First-principles data

We ran r²SCAN+rVV10 on CuHgSeI [P3m1] and found that its enthalpy of formation is -0.12 eV atom⁻¹.

When orthorhombic SiSe2 is calculated with diffusion Monte Carlo on cohesion (with LDA's fixed nodes, against r²SCAN+rVV10), the diffusion Monte Carlo correction to the cohesive energy is -0.13 eV atom⁻¹.

We ran r²SCAN+rVV10 on Ca(ClO4)2 [Fddd] and found that its theoretical energy band gap is 6.35 eV.

When SrInGaH2 [P3m1] is calculated with r2SCAN, the enthalpy of formation is -0.44 eV atom⁻¹.

When ilmenite CdTiO3 [R-3] is calculated with HSE06, the theoretical smallest direct gap is 4.79 eV. As measured, CdTiO3 (R-3) has a band gap of 3.98 eV (film, 125.07 nm, UV-Vis transmission).

We ran r2SCAN on NbNi2Be3 [P6/mmm] and found that its enthalpy of formation is -0.22 eV atom⁻¹.

When Mn7Rh3 [Cmmm] is calculated with r2SCAN, the enthalpy of formation is -0.37 eV atom⁻¹.

When TiVS2 [P-3m1] is calculated with r2SCAN, the shear modulus of elasticity is 80 GPa and the Young's modulus E is 185 GPa.

We ran r²SCAN+U+V (U and V by linear response) on MgMnS2 [Pbcn] (element: Mn) and found that its DFT+U+V bandgap E_g (r2SCAN functional) is 3.51 eV.

When Mg2SnS4 [I-42m] is calculated with r2SCAN, the enthalpy of formation is -1.11 eV atom⁻¹.

We ran PBE on Si3N4 [R3c] and found that its shear modulus of elasticity is 132 GPa and its Young's modulus E is 331 GPa. As measured, Si3N4 (phase not stated) has a shear modulus of 123 GPa (ceramic, hot-pressed) and a Young's modulus of 310 GPa (bulk ball).

When BaMnO2 [P4_12_12] is calculated with r2SCAN, the enthalpy of formation is -2.30 eV atom⁻¹.

We ran BEEF-vdW against the same mixture on Ta2NiB2 [P4/mbm] (compare: mixture) and found that its E(compound) − E(competing-phase mixture) in BEEF-vdW is 49 meV/atom.

We ran r²SCAN+rVV10 on Mg2Al2S5 [P-3m1] and found that its enthalpy of formation is -1.45 eV atom⁻¹.

When ScCo2C2 [P-3m1] is calculated with r2SCAN, the magnetic moment per atom is 0.00 μ_B/atom.

When Pb4HgS5 [C2/m] is calculated with r²SCAN+rVV10, the theoretical energy band gap is 1.11 eV.

When ThSiS [P4/nmm] is calculated with PBE, from the elastic constants, the polycrystalline P-wave velocity V_P is 4.87 km/s, the transverse elastic wave velocity v_t of the polycrystalline material is 2.69 km/s and the Debye temperature (T_D) derived from the elastic tensor is 315 K.

When Li2Fe3Ni9BP6 [P-6] (double counting: fixed, kelvin: 600) is calculated with PBEsol+DMFT at 600 K with a fixed double counting, the magnetic-ion contribution to the states at the poorer edge of the DMFT gap (0 if there is no gap or a wide band sets it) is 0.0 %.

We ran PBE on NiMnTe [F-43m] and found that its maximum atomic magnetic moment μ_max is 3.87 μ_B, its volume magnetization μ_0M is 0.00 T, its abs(P(E_F)) is 0.0 % and its ferromagnetic stabilization energy relative to the lowest competing magnetic order is -32 meV per magnetic atom.

When TaMoBe4 [P-3m1] is calculated with r2SCAN, the bulk modulus is 188 GPa.

When MoNCl3 [P-1] is calculated with r²SCAN+D4, the volume is 25.0 Å3/atom. In experiments on it, the volume is 24.49 Å³/atom (diffraction).

When Ti8O11 [P1] is calculated with r²SCAN+U, the volume is 10.9 Å3/atom.

When Sr4O2TeSe [P4mm] is calculated with r²SCAN+rVV10, the volumetric mass density is 4.77 g/cc, the E_hull (compound itself excluded from the hull) is 45 meV/atom and the cohesive energy per atom is 4.92 eV atom⁻¹.

When CoSiTe [P21/c] is calculated with r2SCAN, the shear modulus of elasticity is 91 GPa and the Young's modulus E is 218 GPa.

When PbO2 [P-3m1] is calculated with r²SCAN+rVV10, the volumetric mass density is 9.25 g/cc and the cohesive energy per atom is 3.81 eV atom⁻¹. Experiment gives PbO2 (rutile, P42/mnm) a cohesive energy of 232.3 kcal/mol. Experiment gives PbO2 (tetragonal, P42/mnm) a density of 9375 kg/m³ (293 K).

We ran PBE+U on low-temperature orthorhombic La2NiO4 and found that its volume is 14.1 Å3/atom. Experiment gives La2NiO4 (Cmce) a volume of 13.46 Å³/atom (diffraction).

When MnFeCo [Pnma] is calculated with r2SCAN, the magnetic moment per atom is 2.65 μ_B/atom.

When Mg2IrGa [Fm-3m] is calculated with r2SCAN, the enthalpy of formation is -0.26 eV atom⁻¹.

We ran HSE06 on Be2HBO3F2 [P2] and found that its theoretical smallest direct gap is 8.09 eV and its volumetric mass density is 2.03 g/cc.

When Ti3NbSb2 [Immm] is calculated with PBE, the volume is 19.2 Å3/atom.

We ran r2SCAN on Hf3TaFe8 [P3m1] and found that its enthalpy of formation is -0.20 eV atom⁻¹.

When EuBeSiO4 [P6_3] is calculated with r²SCAN+U, with Eu²⁺ and U = 5 eV, the position of the lowest unoccupied 4f level (r2SCAN+U) is 12.4 eV and the position of the highest occupied 4f level (r2SCAN+U) is 2.0 eV.